With DFT (r2SCAN), we obtain for Mn2FeSn3 (Cmmm) (remark: doubtful) a lowest zone-center optical phonon frequency (negative if imaginary) of 84.42 cm⁻¹.
Calculations on Pd3K2Se4 (Fmmm, no. 69) with r²SCAN+D3(BJ) yield an electron effective mass m* of 0.57 m_e.
With DFT (PBEsol), we obtain for Sc2AlN3 (Immm) (-1.5% uniaxial strain along [001]) a lowest zone-center optical phonon frequency (negative if imaginary) of 83.78 cm⁻¹.
Calculations on Ta2GaC MAX phase (P63/mmc) with hybrid DFT (HSE06) yield a calculated E_gap of 0.00 eV.
Calculations on NbHgI4 (C2/m) with r²SCAN+D3(BJ) yield a crystallographic density D_x of 5.894 g/cm³, an average nearest-neighbor distance of 2.876 Å, a lattice parameter a of 14.74 Å, a cell length b of 3.850 Å, a lattice parameter c of 8.859 Å and a conventional unit-cell parameter β of 116.2 °.
Calculations on NiCaGeSi2 (I4mm, no. 107) with PET-OMat-S (machine-learned potential) yield an elastic modulus C44 of 47.47 GPa, a Poisson's ratio (Hill) of 0.303, a longitudinal acoustic velocity (polycrystalline average) of 5.627 km/s, a speed of sound (shear waves, polycrystal) of 2.989 km/s and a Debye temperature (elastic) of 386.9 K.
With RPA@r²SCAN, we obtain for gamma-InSe (R3m) a ΔH_f of -0.62 eV/atom. In experiments on it, the formation enthalpy is -118 kJ/mol (rhombohedral, 298 K).
Calculations on BaAs2Sb (C2/m, no. 12) with DFT (PBEsol) yield a lowest zone-center optical phonon frequency (negative if imaginary) of 28.81 cm⁻¹.
With WC, we obtain for AuV (Pmma, no. 51) (constrained to the VPt lattice) a near-Fermi-level density of states (DOS, window half-width ≈ 0.2 eV) of 1.001 states/eV per atom and a Fermi-surface average of v_F of 2.764 10⁵ m/s.
With HSE03, we obtain for Pd2Cd3 (P-3m1) (remark: without LO-TO splitting) a maximum zone-center phonon frequency (no LO-TO splitting) of 173 cm⁻¹.
Calculations on h-MgO (P63/mmc) (-1.5% biaxial strain in the (11-20) plane) with DFT (PBEsol) yield a volume per atom of 11.0 Å³/atom. Experiment gives unstrained MgO (Fm-3m) a volume of 9.35 Å³/atom (300 K, diffraction).
With DFT (r2SCAN), we obtain for AgNaF2 (P63/mmc, no. 194) an electron effective mass m* of 0.58 m_e.
With DFT (PBEsol), we obtain for ordered BeCdS0.5Te1.5 (Pmm2, no. 25) (remark: doubtful) an average ε_∞ of 8.024 and an isotropically averaged refractive index n(λ → ∞) of 2.833.
Calculations on AlMoTaTi3 (I4/mmm, no. 139) with DFT (PBEsol) yield a near-Fermi-level density of states (DOS, window half-width ≈ 0.4 eV) of 1.219 states/eV per atom, a G_VRH of 46.51 GPa, an aggregate Young's modulus Y (VRH) of 126.2 GPa, an elastic modulus C11 of 237.1 GPa, an elastic modulus C12 of 92.01 GPa and an elastic modulus C13 of 112.7 GPa.
Calculations on TiNa2Se3 (Imm2, no. 44) with DFT (PBEsol) (remark: doubtful) yield a m_h* (harmonic average over directions) of 1.004 m_e.
Calculations on AlTiB4 (P6/mmm, no. 191) (superlattice, 1/1 stacking) with DFT (PBEsol) yield an elastic modulus C33 of 415.8 GPa, an elastic modulus C44 of 82.74 GPa, a direction-averaged ω_p of 5.252 eV, a Drude plasma frequency for light polarized in the basal plane of 5.045 eV, an unscreened plasma frequency along c of 5.642 eV and a direction-averaged ρλ of 10.67 10⁻¹⁶ Ω m².
With SevenNet-l3i5 (machine-learned potential), we obtain for Li2SnF6 (P-31m) a volume per atom of 11.4 Å³/atom.
With r²SCAN+D4, we obtain for Cu6MgAl (P-6m2) a volume per atom of 12.3 Å³/atom.
Calculations on ordered Ba0.5Ca0.5As (P-6m2, no. 187) (uniaxially strained by +2% along [1-100], zero transverse strain) with DFT (PBEsol) yield a calculated E_gap of 0.00 eV.
Calculations on ordered Mg0.5Hg0.5SiSb2 (I-4, no. 82) with hybrid DFT (HSE06) yield a calculated E_gap of 0.86 eV.
With DFT (r2SCAN), we obtain for RuZr2 (I4/mmm, no. 139) a ρ(300 K) of 26.1 μΩ-cm.
With PET-OMat-S (machine-learned potential), we obtain for Na2AcYTe3S (Pm) a speed of sound (shear waves, polycrystal) of 1.663 km/s and a Debye temperature (elastic) of 170.7 K.
With DFT (r2SCAN), we obtain for CuIn2Au2Sb (R3m, no. 160) a near-Fermi-level density of states (DOS, window half-width ≈ 0.2 eV) of 0.347 states/eV per atom.
Calculations on ordered PbSe0.5Te0.5 (R-3m, no. 166) with hybrid DFT (HSE06) yield a calculated E_g (direct) of 0.967 eV. In experiments on PbSe0.5Te0.5 (alloy, Fm-3m), the band gap is 0.3 eV (300 K, optical gap).
Calculations on Nb3In (P4/mmm) with DFT (r2SCAN) yield a lattice parameter a of 3.434 Å, a lattice parameter c of 6.395 Å, a crystallographic density D_x of 8.667 g/cm³, an average nearest-neighbor distance of 2.872 Å and a Nb–neighbour distance averaged over the 9 closest atoms of 2.899 Å.
With DFT (PBEsol), we obtain for ScCu5 (F-43m) a near-Fermi-level density of states (DOS, window half-width ≈ 0.2 eV) of 0.600 states/eV per atom, a G_VRH of 48.21 GPa, an aggregate Young's modulus Y (VRH) of 129.7 GPa, an elastic modulus C11 of 197.9 GPa, an elastic modulus C12 of 110.5 GPa and an elastic modulus C44 of 51.44 GPa.
With M06-HF, we obtain for trilithium antimonide (Pm-3n, no. 223) a calculated E_g (direct) of 5.140 eV. Experiment gives Li3Sb (Fm-3m) a smallest direct gap of 3.1 eV (film, optical).
Calculations on InCsTe2 (I-4m2, no. 119) with PET-OMat-S (machine-learned potential) yield an elastic modulus C44 of 10.22 GPa, a Poisson's ratio (Hill) of 0.256, a longitudinal acoustic velocity (polycrystalline average) of 2.602 km/s, a speed of sound (shear waves, polycrystal) of 1.490 km/s and a Debye temperature (elastic) of 141.8 K.
With DFT (PBEsol), we obtain for Ta3TiC2P2 (P3m1, no. 156) a bulk modulus B_0 of 243 GPa.
Calculations on Ni5Ag (Pmmm, no. 47) with DFT (PBEsol) (remark: without LO-TO splitting) yield a maximum zone-center phonon frequency (no LO-TO splitting) of 282 cm⁻¹.
With OFR2, we obtain for Al3NiW2 (R-3m, no. 166) (-4.5% axial strain in the [0001] direction) a volume per atom of 13.2 Å³/atom.
Calculations on SnAg2Au2Sb (R3m, no. 160) with DFT (PBEsol) yield a bulk modulus B_0 of 87 GPa.